{"formula": "CdMgO6Pt2", "sg": "R3", "case": "on the lattice of MgZnPt2O6", "xc": "PBEsol", "remark": "doubtful", "static dielectric constant κ": 13.7}
{"formula": "magnesium orthotitanate", "sg": "P-3m1", "case": "+3% shear strain between [1-100] and [0001]", "xc": "PBEsol", "static dielectric constant κ": 10.0, "expt.": "unstrained Mg2TiO4 (alloy, Fd-3m): static permittivity 14 (microwave dielectric measurement)"}
{"formula": "Mg5S3Se2", "sg": "Cm", "case": "-2.4% biaxial strain in the (001) plane", "xc": "HSE06", "theoretical band gap [eV]": 3.83}
{"formula": "InAl3Sb2As2", "sg": "Cm", "case": "+1.6% biaxial strain in the (010) plane, other dimensions held", "xc": "TASK", "theoretical band gap [eV]": 1.03}
{"formula": "CoCuNiSn2", "sg": "P3m1", "case": "-1% biaxial strain in the (11-20) plane", "xc": "CHGNet 0.3.0 (machine-learned potential)", "lowest optical phonon frequency at Γ (imaginary shown as negative) [1/cm]": 63.46}
{"formula": "HfRu2Sb2Zr", "sg": "P-4m2", "xc": "SCAN+rVV10", "cell volume per atom [Å3/atom]": 20.4}
{"formula": "Ga4HfV2", "sg": "I4/mmm", "xc": "PBEsol", "remark": "doubtful", "e-ph resistivity at 300 K (I ∥ ab) [micro-ohm cm]": 39.91, "phonon contribution to the c-axis resistivity at 300 K [micro-ohm cm]": 41.65, "λ": 0.179, "electronic mean free path at T = 300 K [nm]": 9.527}
{"formula": "AsIn4P3", "sg": "R3m", "xc": "r2SCAN", "enthalpy of formation [eV/atom]": -0.38}
{"formula": "Cu2KSbSe4", "sg": "I-42m", "xc": "HISS", "remark": "doubtful: it relaxed to a cell whose proportions differ from the given one's by over 8%", "lowest optical phonon frequency at Γ (imaginary shown as negative) [1/cm]": 31.64}
{"formula": "BeNa2Se4Si", "sg": "I-4", "xc": "HSE06", "theoretical band gap [eV]": 3.69}
{"formula": "AsCaLaTe", "sg": "R3m", "case": "on the lattice of CaLaAsSe", "xc": "r²SCAN+D3(BJ)", "static dielectric constant κ": 16.3}
{"formula": "RhPdCuAl", "sg": "F-43m", "xc": "HSE06", "lowest optical phonon frequency at Γ (imaginary shown as negative) [1/cm]": 180.2}
{"formula": "AlBGaInP4", "sg": "Pm", "case": "-3.6% uniaxial strain along [001], other dimensions held", "xc": "HSE06", "average nearest-neighbor distance [Å]": 2.175, "d_min(P–first shell) [Å]": 1.968, "longest P–X distance (X = first-shell neighbor) [Å]": 2.464}
{"formula": "Ta4Mo3", "sg": "I4/mmm", "xc": "EAM (force field)", "G_VRH [GPa]": 83.33, "Young's modulus (Voigt–Reuss–Hill average) [GPa]": 221.1, "C11 [GPa]": 298.4, "C12 [GPa]": 169.1, "C13 [GPa]": 167.6, "C33 [GPa]": 307.9}
{"formula": "Sc3Zr", "sg": "Pm-3m", "xc": "PBEsol", "cell volume per atom [Å3/atom]": 22.9}
{"formula": "Br4Cl2NaTeTl", "sg": "C2", "xc": "LDA", "remark": "doubtful: it relaxed to a cell whose proportions differ from the given one's by over 8%", "effective mass of electrons [mₑ]": 0.60}